{"compound": "orthorhombic MgSiN2", "space_group": "Pna21", "system": "O incorporated on the N sublattice (site 1 of 2), 1 in every 16 substituted", "method": "DFT-LDA", "ΔE_sub [eV]": 0.37}
{"compound": "monoclinic ordered GeS0.5Se0.5", "space_group": "P21/m", "system": "nanosheet, thickness of 2 layers", "method": "DFT-LDA", "VBM depth below vacuum [eV]": 4.84, "measured": "GeS0.5Se0.5 (alloy, Pnma): ionisation energy = 5.6 eV (XPS)"}
{"compound": "tetragonal CoRuSi2", "space_group": "P4/mmm", "method": "DFT (PBEsol)", "frequency of the lowest Γ-point optical mode (negative values denote imaginary frequencies) [cm⁻¹]": 133.3}
{"compound": "trigonal Sn3Ge5CSi3", "space_group": "P3m1", "system": "Al incorporated on the Ge sublattice (site 5 of 5), Al doping level: 6.67%", "method": "rev-vdW-DF2", "density of states within about 0.4 eV of the Fermi energy [states/eV per atom]": 0.102}
{"compound": "monoclinic Al2In5As7", "space_group": "Cm", "system": "neutral As vacancy (site 1 of 7), supercell of 42 atoms", "method": "DFT (PBE)", "calculated energy gap between occupied and unoccupied states [eV]": 0.000}
{"compound": "trigonal NbHfS4", "space_group": "P-3m1", "system": "Bi incorporated on the S sublattice (next to 3 Nb), Bi doping level: 25%", "method": "PBE+D3(BJ)", "density of states within about 0.4 eV of the Fermi energy [states/eV per atom]": 0.417}
{"compound": "HfMoN2", "space_group": "P-6m2", "system": "(11-20) surface, 7.3 Å film", "method": "DFT (PBE)", "work function [eV]": 3.63}
{"compound": "IrPtPd2Si4", "space_group": "Pm", "system": "neutral Ir vacancy, 32-atom cell, from the pure elements", "method": "DFT (PBEsol)", "formation energy E_f [eV]": 2.44}